Experimentally, MoSi2 (I4/mmm) has a highest zone-centre phonon of 440 cm⁻¹ (Raman scattering). When tetragonal molybdenum disilicide is calculated with SevenNet-0 (machine-learned potential) (remark: without LO-TO splitting), the highest Γ-point phonon frequency is 340 1/cm.